Computed values

At the LDA level, In4As3Bi (No. 215) shows a volume of 29.3 Å³/atom.

At the LDA level, vanadium(IV) selenide (VSe2) (No. 160) (at a pressure of 4 GPa) shows a volume of 17.4 Å³/atom.

At the r²SCAN level, HfY2C3 (No. 139) shows a volume of 14.9 Å³/atom.

At the EAM (force field) level, Ag3Au (No. 194) shows a volume of 16.9 Å³/atom.

According to MACE-MPA-0 (machine-learned potential), La2NiPdMn2Ge4 (C222) has a volume of 19.1 Å³/atom.

According to optB88-vdW, Sr4Se2BrCl3 (No. 8) has a volume of 30.7 Å³/atom.

At the r²SCAN level, NbMnFe (Imma) shows a volume of 12.7 Å³/atom.

As measured, K2TeO4 (Pnma) has a volume of 18.52 Å³/atom (diffraction). According to GGA-PBEsol, potassium tellurate(VI) (K2TeO4) (No. 121) has a volume of 26.1 Å³/atom.

Experiment gives MnO (Fm-3m) a volume of 10.97 Å³/atom (diffraction). At the TM level, MnO (R3m) shows a volume of 12.7 Å³/atom.

According to optB88-vdW, ZnHg3CdS5 (No. 160) has a volume of 25.4 Å³/atom.

In experiments on CdBiS2Br (C2/m), the volume is 24.94 Å³/atom (293 K, diffraction). At the GGA-PBEsol level, CdBiS2Br (C2/m) shows a volume of 24.3 Å³/atom.

According to r2SCAN+D3(BJ), Hf2ZrS2Se4 (P3m1) has a volume of 24.4 Å³/atom.

At the OFR2 level, GaAl2Sc3N6 (No. 156) shows a volume of 12.5 Å³/atom.

When PtTi3 (Pm-3n) is measured, the volume is 15.91 Å³/atom (diffraction). According to SCAN+rVV10, PtTi3 (No. 223) has a volume of 15.5 Å³/atom.

Experiment gives Ti (P63/mmc) a volume of 17.66 Å³/atom (diffraction). At the LDA level, α-titanium (No. 194) shows a volume of 16.2 Å³/atom.

According to PBEsol+D3(BJ), Al3Ga2PSb4 (No. 160) has a volume of 26.2 Å³/atom.